First-principles data

Formula  Space group  System  Functional  Remark  Result  experiment
NbTiMoS6  P3m1  -  HSE06+D3(BJ)  -  volume 17.4 Å³/atom  -
NiSe2  R-3m  on the lattice of NiS2  rVV10  -  average nearest-neighbour interatomic distance 2.359 Å; avg. NN distance at the Se site (3 neighbors) 2.359 Å  -
NaZnI3  C2/m  -  vdW-DF  -  hole conductivity effective mass (directional harmonic mean) 0.984 m₀  -
Ag₂HfTeO₆  R3  -  TPSS  -  calculated band gap 0.61 eV  -
R-Nb₂O₅  -  [001] axis strained uniaxially by +2.4%  vdW-DF3-opt1  -  CBM effective mass 0.73 m₀  unstrained Nb2O5 (phase not stated): electron mass 3 m_e (density-of-states)
CsSrBi  P4/nmm  under an applied pressure of 1 GPa  DFT-PBEsol  doubtful  hole conductivity effective mass (directional harmonic mean) 0.774 m₀  -
CoNiAl2  P21/m  -  DFT-PBEsol  -  bulk modulus 162 GPa  -
PbZrN2  I-42d  -  DFT-HSE06  -  calculated Eg^dir 1.163 eV; hole conductivity effective mass (directional harmonic mean) 0.643 m₀  -
Cu₆InO₈  Fm3̄m  -  DFT-PBEsol  doubtful: two programs disagree under PBEsol  formation energy -0.81 eV per atom  -
MnCo₇  P6̄m2  -  BLYP  doubtful  net magnetization 0.75 μ_B/atom  -
TiCoSi  P6̄2m  -1.5% equibiaxial strain in (101̄0)  DFT-PBEsol  -  density of states N(E) averaged over approximately EF ± 0.2 eV 0.749 states/eV per atom; strain energy 7.651 meV per atom; average in-plane stress (tensile positive) -5.809 GPa  -
Zr₃TaPt₄Pd₈  I4/mmm  -  DFT (LDA)  doubtful: it includes the strain energy of another functional's geometry  formation energy -0.81 eV per atom  -
CdMnSSe  Pmm2  -  DFT-PBEsol  -  net magnetization 1.25 μ_B/atom  -
CdTaNi₂  P4/mmm  -  DFT-r2SCAN  -  volume 14.9 Å³/atom  -
Ga₄SbBi₃  R3m  under +2.25% shear between [11̄00] and [0001]  DFT-r2SCAN  -  average nearest-neighbour interatomic distance 2.707 Å  -
Nb₃VO₁₀  Pm  -  DFT-PBEsol  -  CBM effective mass 1.70 m₀  -
In3BP4  Imm2  +2.4% biaxial strain in the (001) plane  DFT-HSE06  doubtful  calculated band gap 0.40 eV  -
RuFe3Zn4  P4/mmm  -  DFT-PBEsol  -  density of states N(E) averaged over approximately EF ± 0.2 eV 0.725 states/eV per atom; electron spin polarization in an energy window around EF -53.14 %; largest on-site spin moment 2.408 Bohr magnetons  -
Mo₂Ru₇Co₃  Pm  -  DFT-PBEsol  -  density of states N(E) averaged over approximately EF ± 0.4 eV 0.916 states/eV per atom; electron spin polarization in an energy window around EF -0.49 %; modulus of rigidity (Hill average) 171.7 GPa; modulus of elasticity (Hill average) 435.5 GPa; largest on-site spin moment 0.520 Bohr magnetons; νH 0.268  -
Eu4Sb2O  I4/mmm  +1.6% biaxial strain in the (001) plane  DFT-r2SCAN  -  electron spin polarization in an energy window around EF 98.52 %; largest on-site spin moment 6.578 Bohr magnetons  -
NbHfPt2Se8  C2/m  -  rVV10  -  volume 23.4 Å³/atom  -
MnFe₂Pt₂Ni  P4/mmm  -  AM05  not the ground state  density of states N(E) averaged over approximately EF ± 0.2 eV 0.915 states/eV per atom; electron spin polarization in an energy window around EF -38.67 %; largest on-site spin moment 3.477 Bohr magnetons  -
Cs₂NpCl₆  Fm3̄m  -  DFT-r2SCAN  doubtful  lowest optical phonon frequency at Γ (imaginary shown as negative) -277.9 1/cm  -
YGa₂AlN₄  I4̄  -  DFT-PBEsol  -  bulk modulus 164 GPa  -
ordered PbS₀.₅Se₀.₅  -  2D sheet, both in-plane lattice constants changed by -1.6%  HSEsol  -  calculated band gap 1.74 eV  -
RhPd7  Fm-3m  -  DFT (LDA)  -  volume 14.0 Å³/atom  -
CrGaB₂O₆  R3̄  parallel spin configuration  DFT (LDA)  -  net magnetization 0.30 μ_B/atom  -
monoclinic Y₂O₃  C2/m  under an applied pressure of 10 GPa  DFT-r2SCAN  -  maximum first-shell O–neighbour separation r_max 2.622 Å; ΔV/V0 -5.764 %  -
FeCu₃  I4/mmm  constrained to the FeIr₃ lattice  DFT-PBEsol  -  bulk modulus 69 GPa  -
Bi₂RuFeO₆  P4/mmm  under an applied pressure of 20 GPa  HSE12s  doubtful: the run may have ended in a false, metastable or unconverged electronic or spin state  largest on-site spin moment 3.411 Bohr magnetons  -
Fe₃PtNi₂  P3m1  -  HISS  -  density of states N(E) averaged over approximately EF ± 0.2 eV 0.314 states/eV per atom; electron spin polarization in an energy window around EF -28.76 %; largest on-site spin moment 3.192 Bohr magnetons  -
orthorhombic perovskite NaTaO₃  Pnma  -  DFT-r2SCAN  doubtful: it includes the strain energy of another functional's geometry  formation energy -2.93 eV per atom  formation enthalpy -1378 kJ/mol (orthorhombic perovskite, powder, 298 K, oxide melt solution calorimetry with thermochemical cycle)